When SnNiPrLi (F-43m) is calculated with HSE06 (remark: 4f levels left out), the calculated smallest valence-to-conduction band separation at the same k-point is 1.10 eV.

We ran HSE06 on monoclinic double perovskite NbScSr2O6 and found that its calculated smallest valence-to-conduction band separation at the same k-point is 4.61 eV.

When KFeRuF7 (Imma) is calculated with r2SCAN, the calculated smallest valence-to-conduction band separation at the same k-point is 0.08 eV.

When NiK2F6 (Fm-3m) is calculated with r2SCAN, the calculated smallest valence-to-conduction band separation at the same k-point is 2.53 eV.

We ran HSE06 on ScBa2KS4 (Cmmm) and found that its calculated smallest valence-to-conduction band separation at the same k-point is 2.86 eV.

We ran HSE06 on BeNa2H4 (P-3m1) and found that its calculated smallest valence-to-conduction band separation at the same k-point is 5.96 eV.

When CuLu2PS2 (R3m) is calculated with HSE06, the calculated smallest valence-to-conduction band separation at the same k-point is 2.29 eV.

When TiMgLa2O6 (I4/m) is calculated with HSE06, the calculated smallest valence-to-conduction band separation at the same k-point is 4.92 eV, the mass density is 6.18 g cm⁻³ and the formation energy with respect to competing phases is 16 meV per atom.

When (SI2)(POI3) (P1) is calculated with r2SCAN+D4, the calculated smallest valence-to-conduction band separation at the same k-point is 1.62 eV.

We ran HSE06 on CaAl2Si2-type Mg2BaAs2 and found that its calculated smallest valence-to-conduction band separation at the same k-point is 2.16 eV.

We ran HSE06 on Cs5SbI2 (P4/mmm) and found that its calculated smallest valence-to-conduction band separation at the same k-point is 0.47 eV.

We ran r2SCAN on CoCs4O2I (Cmmm) and found that its calculated smallest valence-to-conduction band separation at the same k-point is 0.49 eV.

We ran HSE06 on ScHS2 (Cmc21) and found that its calculated smallest valence-to-conduction band separation at the same k-point is 2.77 eV.

We ran HSE06 on SrCa5Sn3 (P3m1) and found that its calculated smallest valence-to-conduction band separation at the same k-point is 0.96 eV.

When WMnO4 (I41md) is calculated with PBE+U, the calculated smallest valence-to-conduction band separation at the same k-point is 2.10 eV.

We ran HSE06 on Bi2RbF7 (C2) and found that its calculated smallest valence-to-conduction band separation at the same k-point is 6.60 eV and its mass density is 5.61 g cm⁻³.

We ran HSEsol on Cd2RaAs2 (P-3m1) and found that its calculated smallest valence-to-conduction band separation at the same k-point is 0.68 eV, its calculated energy gap including spin-orbit interaction is 0.55 eV, its mass density is 7.19 g cm⁻³ and its formation energy with respect to competing phases is -88 meV per atom.

When PdRb2H4 (P42/mnm) is calculated with HSE06, the calculated smallest valence-to-conduction band separation at the same k-point is 4.33 eV, the mass density is 3.11 g cm⁻³ and the formation energy with respect to competing phases is -45 meV per atom.

We ran r2SCAN on Na6C4N4 (C2/m) and found that its calculated smallest valence-to-conduction band separation at the same k-point is 4.68 eV.

We ran r2SCANh on TiLaO3Cl (C2/m) and found that its calculated smallest valence-to-conduction band separation at the same k-point is 4.72 eV, its mass density is 4.54 g cm⁻³ and its formation energy with respect to competing phases is 17 meV per atom.

We ran HSE06 on B2Se2S (Cmcm) and found that its calculated smallest valence-to-conduction band separation at the same k-point is 1.24 eV.

We ran HSE06 on AgCu3ZrTe4 (P-43m) and found that its calculated smallest valence-to-conduction band separation at the same k-point is 2.51 eV.

When W2LaKO8 (I-4) is calculated with HSE06, the calculated smallest valence-to-conduction band separation at the same k-point is 5.79 eV, the mass density is 6.23 g cm⁻³ and the formation energy with respect to competing phases is 18 meV per atom.

When IrTeCl (P213) is calculated with HSE06, the calculated smallest valence-to-conduction band separation at the same k-point is 0.85 eV.

When KNaN2O6 (R3m) is calculated with r2SCANh, the calculated smallest valence-to-conduction band separation at the same k-point is 4.46 eV, the mass density is 2.26 g cm⁻³ and the formation energy with respect to competing phases is 26 meV per atom.

We ran HSE06 on Ta4Ag2O11 (C2) and found that its calculated smallest valence-to-conduction band separation at the same k-point is 3.91 eV. In the lab, Ta4Ag2O11 (R-3c) shows a band gap of 3.9 eV (powder).

We ran HSEsol on Zr2BrCl3 (P-6m2) and found that its calculated smallest valence-to-conduction band separation at the same k-point is 1.99 eV, its mass density is 4.42 g cm⁻³ and its formation energy with respect to competing phases is 7 meV per atom.

We ran HSE06 on K3RbO2 (P42/mcm) and found that its calculated smallest valence-to-conduction band separation at the same k-point is 2.96 eV.

We ran HSEsol on K2Li2TiSe4 (I-42m) and found that its calculated smallest valence-to-conduction band separation at the same k-point is 3.44 eV, its mass density is 2.64 g cm⁻³ and its formation energy with respect to competing phases is 30 meV per atom.

We ran HSE06 on CuSr2O2F2 (I4/mmm) and found that its calculated smallest valence-to-conduction band separation at the same k-point is 3.24 eV and its mass density is 5.08 g cm⁻³.

We ran HSE06 on Bi2TlRbO4 (P1) and found that its calculated smallest valence-to-conduction band separation at the same k-point is 3.03 eV.

When SO3 (Cc) is calculated with HSE06, the calculated smallest valence-to-conduction band separation at the same k-point is 7.46 eV.